Formula & Space group & Case & Functional & Remark & Result & expt. \\
\hline
K$_2$CdPbO$_4$ & P2/m & - & mBJ & - & calculated smallest direct gap 2.541 eV & - \\
CsRbV$_2$N$_4$ & F$\bar{4}$3m & -2% uniaxial strain along [110] & r²SCAN & - & volume 17.6 Å³/atom & - \\
MoZn$_2$Al & P4/mmm & +1.5% shear strain between [100] and [001] & LDA & - & density of states within about 0.2 eV of the Fermi level 0.646 states/eV per atom; mean Fermi velocity 3.384 10⁵ m/s; energy relative to the unstrained cell 1.061 meV/atom; shear stress 1.644 GPa & - \\
BaPtAl$_6$ & P4/mmm & - & rSCAN & - & energy of formation -0.54 eV/atom & - \\
Mg$_2$PdAuAl & C2/c & - & r²SCAN & - & density 6.985 g/cm³; mean distance to the nearest neighbour 2.608 Å; lattice constant a 8.907 Å; lattice constant b 5.491 Å; lattice constant c 8.333 Å; β of the conventional cell 117.8 ° & - \\
MgZn$_2$O$_3$ & I$\bar{4}$m2 & +1% biaxial strain in the (001) plane & MS1 & - & energy relative to the unstrained cell 0.656 meV/atom; mean in-plane stress, positive in tension 0.848 GPa & - \\
Zr$_3$S$_2$Se$_4$ & R3 & -2% uniaxial strain along [0001] & r2SCAN+D3(BJ) & without LO-TO splitting & top optical phonon 306 cm-1 & - \\
BaMnWO$_6$ & P312 & +2% uniaxial strain along [11-20] & PBEsol+U & - & calculated band gap 2.09 eV & - \\
δ-AuSn & P6$_3$/mmc & -0.5% uniaxial strain along [0001] & HSE12 & - & lowest optical phonon at the zone centre (negative if imaginary) 52.39 cm⁻¹ & - \\
L21 MnPd$_2$In & - & at 2.5 GPa & TPSS & - & calculated band gap 0.00 eV & - \\
Pd3TeSe5 & R3 & - & rVV10 & - & volume 21.9 Å³/atom & - \\
ScMg$_2$ & Cmcm & - & GGA-PBEsol & - & lowest optical phonon at the zone centre (negative if imaginary) 130.9 cm⁻¹ & - \\
BaRu$_2$Sb$_2$ & I4/mmm & - & HISS & - & volume 23.7 Å³/atom & - \\
ordered Sn$_{0.25}$Si$_{0.25}$Ge$_{0.5}$ & P$\bar{4}$m2 & - & PET-OMAD-S (machine-learned potential) & without LO-TO splitting & top optical phonon 357 cm-1 & - \\
NbFePt$_2$ & P4/mmm & on the lattice of NbZnPt2 & GGA-PBEsol & - & lowest optical phonon at the zone centre (negative if imaginary) 74.49 cm⁻¹ & - \\
Hg5SeTe4 & R3m & - & r2SCAN+D3(BJ)-ATM & - & energy of formation -0.18 eV/atom & - \\
CaAuO$_2$ & C2/m & - & r²SCAN & - & density 7.948 g/cm³; mean distance to the nearest neighbour 2.133 Å; lattice constant a 6.838 Å; lattice constant b 9.551 Å; lattice constant c 3.443 Å; β of the conventional cell 90.17 ° & - \\
MgSnS$_2$ & P3m1 & - & BEEF-vdW & without LO-TO splitting & top optical phonon 313 cm-1 & - \\
ScGaAl2N4 & P3m1 & at 1.5 GPa & GGA-PBEsol & - & lowest optical phonon at the zone centre (negative if imaginary) 111.3 cm⁻¹; mean lattice thermal conductivity at 300 K 69.65 W/(m K); lattice thermal conductivity across the c axis at 300 K 88.82 W/(m K); lattice thermal conductivity along the c axis at 300 K 31.30 W/(m K); mean lattice thermal conductivity at 300 K with a single isotope of each element 71.23 W/(m K) & - \\
Ti3Nb2AlRu6 & C2/m & - & HSE & - & energy of formation -0.86 eV/atom & - \\
Ba4SbI5 & C2/m & - & r²SCAN & - & long-wavelength refractive index (mean over directions) 1.976 & - \\
GaSb3SeTe5 & Pm & - & r2SCAN+D3(BJ) & - & energy of formation -0.18 eV/atom & - \\
K$_2$InBiCl$_6$ & R3 & - & SevenNet-l3i5 (machine-learned potential) & without LO-TO splitting & top optical phonon 217 cm-1 & - \\
Cu$_2$AuZn$_3$ & P4/mmm & on the lattice of Pt2AuZn3 & rSCAN & - & density of states within about 0.2 eV of the Fermi level 0.255 states/eV per atom & - \\
Hf$_2$N$_2$S & P$\bar{3}$m1 & - & PET-MAD-S 1.6 (machine-learned potential) & - & mean lattice thermal conductivity at 300 K 11.60 W/(m K); lattice thermal conductivity across the c axis at 300 K 13.59 W/(m K); lattice thermal conductivity along the c axis at 300 K 7.622 W/(m K); mean lattice thermal conductivity at 300 K with a single isotope of each element 11.72 W/(m K) & - \\
MgZrIrNi & F$\bar{4}$3m & - & GGA-PBEsol & without LO-TO splitting & top optical phonon 304 cm-1 & - \\
ZrTi$_2$Pd & P4/mmm & - & r²SCAN & - & resistivity from phonons at 300 K (in the basal plane) 34.72 μΩ cm; resistivity from phonons at 300 K (along c) 63.81 μΩ cm; electron-phonon coupling constant λ 0.513; electrons' mean free path at 300 K 3.188 nm & - \\
magnesium metasilicate (MgSiO$_3$) & C2/m & - & r²SCAN & - & bulk modulus 145 GPa & MgSiO3 (perovskite, Pnma): bulk modulus = 259.6 GPa (powder, 300 K, synchrotron XRD in diamond anvil cell) \\
Mg$_3$BeS$_2$Se$_2$ & R3m & - & LDA & - & volume 21.4 Å³/atom & - \\
In$_6$Al$_2$P$_5$As$_3$ & Cm & - & PET-OMat-S (machine-learned potential) & without LO-TO splitting & top optical phonon 390 cm-1 & - \\
K$_3$Bi$_3$TeS$_2$Se$_3$ & Cm & - & r²SCAN & - & highest zone-centre vibration of the computed cell 211.8 cm⁻¹; energy of mixing from KBiSSe and KBiTeSe in the R3m structure 16.03 meV/atom & - \\
AlBP$_2$ & R3m & - & HSE & - & calculated smallest direct gap 2.401 eV & - \\